With DFT-PBEsol, we obtain for rhombohedral barium hydride nitride [R-3m, No. 166] a density of 5.179 g/cm³, a mean distance to the nearest neighbour of 2.798 Å, a lattice constant a of 3.968 Å, a lattice constant c of 20.44 Å and a mean distance from the Ba site to its 6 nearest neighbours of 2.859 Å. When Ba2NH (R-3m) is measured, a = 4.026, c = 20.493 Å (293 K, diffraction).
Calculations on hcp lutecium (P = 1 GPa) with DFT-PBEsol yield a change in volume of -1.887 %.
Calculations on fluorite-type CoSi2 [Fm-3m] with GFN1-xTB (tight binding) yield a lowest optical phonon at the zone centre (negative if imaginary) of 307.5 cm⁻¹.
With DFT-PBEsol, we obtain for Ni3Sn2P2 [R-3m] an energy of formation of -0.31 eV/atom.
Calculations on orthorhombic sodium nitrite [Imm2, No. 44] with DFT-r2SCAN yield a volume of 12.8 Å³/atom. In experiments on it, the volume is 13.83 Å³/atom (diffraction).
Calculations on trigonal RuIrAgCu [P3m1, No. 156] with optB86b-vdW yield an energy of formation of 0.18 eV/atom.
Calculations on tetragonal GaB2N2P [I-4m2, No. 119] ((001) plane strained biaxially by +3.6%, remaining dimensions unchanged) with DFT (LDA) yield a hole mass (harmonic mean over directions) of 0.359 m_e, an energy relative to the unstrained cell of 35.49 meV/atom and a mean in-plane stress, positive in tension of 15.86 GPa.
Calculations on elemental gallium-I (+1% strain applied along the [100] axis) with DFT-PBEsol yield a computed band gap of 0.00 eV. As measured, unstrained Ga (Cmce) has a band gap of 0 eV (a metal, no gap).
Calculations on MgCaO2 [R-3m] with PET-OMAD-S (machine-learned potential) yield a lowest optical phonon at the zone centre (negative if imaginary) of 208.1 cm⁻¹, a mean lattice thermal conductivity at 300 K of 15.04 W/(m K), a lattice thermal conductivity across the c axis at 300 K of 14.63 W/(m K), a lattice thermal conductivity along the c axis at 300 K of 15.87 W/(m K) and a mean lattice thermal conductivity at 300 K with a single isotope of each element of 15.61 W/(m K).
With DFT-r2SCAN, we obtain for 211 MAX phase Nb2AlC a density of states within about 0.2 eV of the Fermi level of 0.371 states/eV per atom.
Calculations on antifluorite disodium selenide with DFT-PBEsol yield a density of 2.662 g/cm³, a mean distance to the nearest neighbour of 2.936 Å, a lattice constant a of 6.780 Å and a mean distance from the Se site to its 8 nearest neighbours of 2.936 Å. In experiments on it, the density is 2.625 g/cm³ (C1) and a = 6.823 Å (antifluorite).
With DFT-PBEsol, we obtain for purple plague (AuAl2) [Fm-3m] (at 7.5 GPa) a volume of 17.0 Å³/atom. In the lab, AuAl2 (Fm-3m) at ambient pressure shows a volume of 18.00 Å³/atom (diffraction).